1. Al2GaInO6 in Cm, monoclinic: GGA-PBEsol electron effective mass m* 0.29 m₀
2. Ge2Sb2Te5 in Cm, monoclinic, (010)-oriented surface, 9.0 Å film: GGA-PBEsol γ_surf 0.28 J m⁻²
3. Al2InYSc2N6 in P1, triclinic: GGA-PBEsol (remark: doubtful: it includes the strain energy of another functional's geometry) formation energy per atom -1.35 eV atom⁻¹
4. GaIn3Te2Se2 in Cm, monoclinic, freestanding sheet, 1 layer: PBE+D3(BJ) orientationally averaged effective hole mass (harmonic average) 0.268 m₀
5. Zr3Ge3N8 in R3, rhombohedral, C substitutional on N (next to 3 Ge), 1 in 16: GGA-PBEsol calculated HOMO-LUMO gap 0.576 eV
6. GaScO3 in R-3, rhombohedral, (11-20)-oriented surface, 10.4 Å film: DFT-LDA (remark: doubtful: it includes the strain energy of another functional's geometry) γ_surf 1.65 J m⁻²
7. NbSiC2 in P3m1, N substituting for C (site 1 of 6), 16.7% N: r²SCAN (remark: doubtful) electronic density of states near the Fermi level (within about 0.4 eV) 0.251 states/eV per atom
8. rock-salt SrTe in Fm-3m, cubic, (110)-oriented surface, 7.0 Å film: HSE06@PBE electron affinity 2.49 eV [observed: SrTe (Fm-3m): electron affinity 2.4 eV (temperature dependence of conductivity and thermionic emission)]
9. Hg2CdSeTe2 in P3m1, trigonal, (11-20)-oriented surface, 9.2 Å film: r²SCAN calculated energy gap 1.17 eV
10. MgGaInO4 in R3m, rhombohedral, (11-20)-oriented surface, 5.0 Å film: GGA-PBE E_vac − E_VBM 5.62 eV
11. WTiO4 in P21/c: PBEsol+U electronic density of states near the Fermi level (within about 0.4 eV) 0.528 states/eV per atom
12. PbZnS2 in P63mc, neutral Pb-on-S antisite (4-fold site), 32-atom cell: DFT-LDA calculated width of the largest electronic gap close to EF 0.215 eV, calculated HOMO-LUMO gap 0.000 eV
13. 4H-SiC in P63mc, hexagonal: RPBE calculated width of the largest electronic gap close to EF 2.230 eV, calculated HOMO-LUMO gap 2.230 eV [observed: band gap 3.3 eV (4H)]
14. Ni4Pd3Ge4Si in Fmm2, orthorhombic, Co substitutional on Pd (site 1 of 2), 1 in 6: DFT-LDA (remark: doubtful: it includes the strain energy of another functional's geometry) substitution energy E_sub 0.95 eV
15. 1T-PtSe2, P substitutional on Se, 5.56% P: r²SCAN (remark: doubtful: the average over energy may be far from the value at the Fermi level itself, and can even change the other way) electronic density of states near the Fermi level (within about 0.4 eV) 0.198 states/eV per atom
16. Ga3In2AlAs6 in P31m, trigonal: GLLB-SC calculated minimum direct band gap 0.481 eV
17. WTaTe4 in P-6m2, hexagonal: optB88-vdW electronic density of states near the Fermi level (within about 0.4 eV) 0.426 states/eV per atom, shear modulus (VRH average) 22.51 GPa, VRH-averaged elastic modulus E 56.10 GPa, elastic stiffness coefficient c11 113.8 GPa, elastic stiffness coefficient c12 33.98 GPa, elastic stiffness coefficient c13 10.66 GPa
18. TiHfN2Br2 in Pmm2, orthorhombic: PBE+D3(BJ) (remark: doubtful) static εr 44.5
19. Na3RbF4 in Pm-3m, cubic: GGA-PBEsol (remark: doubtful) orientationally averaged effective hole mass (harmonic average) 1.489 m₀
20. Hf3S4Se2 in C2/m, sheet, 2 layers: PET-MAD-S 1.6+D3(BJ) (machine-learned potential) cleavage energy 0.35 J m⁻²
21. W2SSe3 in P3m1, neutral Se vacancy (site 1 of 3), 24-atom cell: PBE+D3(BJ) average outward displacement of the defect's nearest neighbors -0.076 Å, maximum atomic displacement in the host lattice 0.096 Å
22. Cd2SSe in P-4m2, tetragonal, neutral S-on-Se antisite, under +3% of biaxial strain in the (001) plane, 32-atom cell, from the pure elements: GGA-PBE (remark: doubtful: it includes the strain energy of another functional's geometry) formation energy E_f -0.21 eV
23. MoWSi4 in Cmmm, orthorhombic, (100)-oriented surface, 9.1 Å film: GGA-PBE mean NN distance 2.541 Å, slab thickness between the outermost nuclei 6.884 Å, minimum nearest-neighbour distance 2.515 Å
24. Zn2HgCdS4 in Cm, monoclinic, (010)-oriented surface, 3.9 Å film: r²SCAN (remark: doubtful: it includes the strain energy of another functional's geometry) γ_surf 0.29 J m⁻²
25. Sn2GeSi in P3m1, trigonal, B substitutional on Si (next to 1 Ge and 3 Sn), 1 in 8: DFT-LDA electronic density of states near the Fermi level (within about 0.4 eV) 0.123 states/eV per atom
26. MnSe2 in Pa-3: GGA-PBEsol (remark: not the ground state) cell parameter a 5.795 Å, density ρ 7.267 g/cm³, mean NN distance 2.398 Å, minimum nearest-neighbour distance 2.398 Å
27. layered hexagonal AlN in P63/mmc, Ga substituting for Al, 1 in 16: PET-OMat-S+D3(BJ) (machine-learned potential) substitution energy E_sub 2.37 eV
28. WTaSe4 in P-6m2, hexagonal, neutral vacancy on the W sublattice, 24-atom cell: rev-vdW-DF2 (remark: doubtful) electronic density of states near the Fermi level (within about 0.4 eV) 0.704 states/eV per atom
29. hexagonal TaSi2, (0001)-oriented surface, 6.6 Å film: GGA-PBEsol (remark: doubtful: it includes the strain energy of another functional's geometry) γ_surf 2.61 J m⁻²
30. Cs2Rb2Se3S3 in Cm, monoclinic, (010)-oriented surface, 8.0 Å film: GGA-PBE γ_surf 0.17 J m⁻²
31. tetragonal ZrO2, (100)-oriented surface, 16.3 Å film: r²SCAN γ_surf 1.44 J m⁻² [observed: ZrO2 (tetragonal, P42/nmc): mean surface energy 0.9 J/m² (nanostructure, surface enthalpy, nanocrystalline samples, area from XRD crystallite size, oxide melt solution calorimetry)]
32. GaInSe2 in P63mc, hexagonal, freestanding sheet, 4 layers: PBE+D3(BJ) mean NN distance 2.572 Å, thickness excluding van der Waals radii 29.67 Å, mean spacing of neighbouring layers 8.183 Å